crystal  symmetry  system  functional  remark  result  experiment
FeAl5  I4/mcm  In dopant on an Al site (2-fold site), 1 in 40  r²SCAN  -  substitution energy 0.99 eV  -
CsCd4P3  P4/mmm  Ge dopant on a P site (4-fold site), 1 in 12  HSE12s  doubtful: the cells may be in different spin or electronic states, so their differences needn't come from the stated change  calculated widest gap near the Fermi level 0.845 eV  -
ordered Mg0.5Zn0.5Se  Pmc21  As dopant on a Se site (site 2 of 2), 1 in 16  LDA  doubtful: it includes the strain energy of another functional's geometry  substitution energy 2.62 eV  -
Ti6Bi2N  P-3m1  neutral H at an interstitial site, 27-atom cell  HSE06  -  density of states within about 0.4 eV of the Fermi level 0.597 states/eV per atom  -
CdZn4S2Se3  Imm2  -  PBEsol  -  volume 22.1 Å³/atom  -
ordered Zr0.5Ti0.5Se1.25S0.75  Cm  -  HSE06+D3(BJ)  -  calculated band gap 0.72 eV  -
Ga4Al2N5P  R3  O dopant on a N site (site 3 of 3), 1 in 10  HSE06  -  calculated widest gap near the Fermi level 1.401 eV; calculated gap between filled and empty levels 0.268 eV; net spin moment of the cell 1 μB; largest spin moment on one atom 0.137 μB  -
Ca2ScPt7P3  I-4m2  neutral Pt antisite on the P site (4-fold site), 26-atom cell, from the pure elements  HSE06  doubtful: it includes the strain energy of another functional's geometry  defect formation energy 3.09 eV  -
Fe4CoPd2Ni  I4/mmm  -  r²SCAN  -  density of states within about 0.4 eV of the Fermi level 0.750 states/eV per atom; spin polarisation near the Fermi level -66.59 %; largest spin moment on one atom 3.001 μB  -
Cs2TeO2F4  C2/m  neutral O monovacancy, 36-atom cell, from the pure elements  r²SCAN  -  defect formation energy 0.86 eV  -
Mg2SnZnO4  Pm  neutral Zn antisite on the Mg site (site 1 of 2), 32-atom cell  PBE0  -  calculated widest gap near the Fermi level 2.748 eV; calculated gap between filled and empty levels 2.748 eV  -
MnPdTe2  R3m  freestanding sheet, 1 layer  HSE06  -  calculated band gap 0.00 eV  -
MgPd2Ga  Fm-3m  (110) surface plane, 4.4 Å film  r²SCAN  -  density of states within about 0.2 eV of the Fermi level 0.453 states/eV per atom  -
Mg5AgIn4  P4/mmm  (110) surface plane, 6.9 Å film  HSE06  -  calculated band gap 0.00 eV  -
Hf5In  P-62m  (10-10) surface plane, 14.1 Å film  LDA  -  work function 2.93 eV  -
ordered Bi2S0.5Se0.5Te2  Cm  -  r2SCAN+D3(BJ)  -  energy of formation -0.31 eV/atom  -
CrFe3Sb4  P-3m1  (10-10) surface plane, 6.8 Å film  PBEsol+DMFT  -  calculated band gap 0.00 eV  -
NbW2MoS8  Pm  freestanding sheet, 1 layer  r²SCAN  doubtful: it includes the strain energy of another functional's geometry  energy of formation -1.00 eV/atom  -
Y3AsS2  Immm  (100) surface plane, 7.9 Å film  r²SCAN  -  density of states within about 0.2 eV of the Fermi level 0.457 states/eV per atom  -
PdZn3  C2/m  neutral N at an interstitial site, 32-atom cell, Pd-rich  r²SCAN  doubtful  defect formation energy 1.76 eV  -
Fe5WSi4  P4/mmm  -  HSE06  -  density of states within about 0.2 eV of the Fermi level 0.195 states/eV per atom  -
CdHgTe2  P21/c  sheet, 3 layers  HSE06+D3(BJ)  -  calculated band gap 1.40 eV  -
Ta2TiC3  P-3m1  Cl dopant on a C site (site 4 of 4), 1 in 24  SevenNet-0 (machine-learned potential)  -  substitution energy 1.86 eV  -
Sc2PtPd  Fm-3m  (110) surface plane, 13.8 Å film  PBEsol  -  work function 3.66 eV  -
Rb2Pt3S4  Fmmm  -  HSE06  -  lattice constant a 6.429 Å; lattice constant b 10.89 Å; lattice constant c 13.34 Å  a = 6.39, b = 10.84, c = 13.3 Å (diffraction, on the paper's own axes)
NiCu6Zn  P4/mmm  neutral Ni antisite on the Zn site, 32-atom cell, from the pure elements  PBEsol  -  defect formation energy 0.29 eV  -
La2PdCu3Al4  P-4m2  neutral La antisite on the Pd site, 40-atom cell  HSE06  -  density of states within about 0.4 eV of the Fermi level 0.478 states/eV per atom  -
MoFeRh14  P4/mmm  Ag dopant on a Rh site (site 2 of 5), 1 in 28  PBEsol  -  density of states within about 0.4 eV of the Fermi level 1.131 states/eV per atom; spin polarisation near the Fermi level 3.05 %; net spin moment of the cell 6.1 μB; largest spin moment on one atom 2.896 μB  -
cubic potassium copper fluoride  -  Al dopant on a Cu site, 1 in 7  HSE06  -  density of states within about 0.4 eV of the Fermi level 0.160 states/eV per atom  -
KNiRhCl6  P312  neutral Rh self-interstitial, 27-atom cell, from the pure elements  r²SCAN  doubtful  defect formation energy 2.95 eV  -
AgAl6  I4/mmm  neutral Al monovacancy (site 1 of 3), 35-atom cell  PBEsol  doubtful  density of states within about 0.4 eV of the Fermi level 0.330 states/eV per atom  -
La2Pt5Zn5  Pmmm  neutral La monovacancy (next to 10 Pt and 8 Zn), 24-atom cell  AM05  -  density of states within about 0.4 eV of the Fermi level 0.422 states/eV per atom  -